Sc7CBr12 (R3): calculated and measured properties

### Lattice constant c
| source | value | notes |
|---|---|---|
| DFT (r2SCAN) | 9.239 Å | calculated |
| measured | 9.203 Å | - |

### Lattice constant a
| source | value | notes |
|---|---|---|
| DFT (r2SCAN) | 13.76 Å | calculated |
| measured | 13.628 Å | single crystal, X-ray diffraction |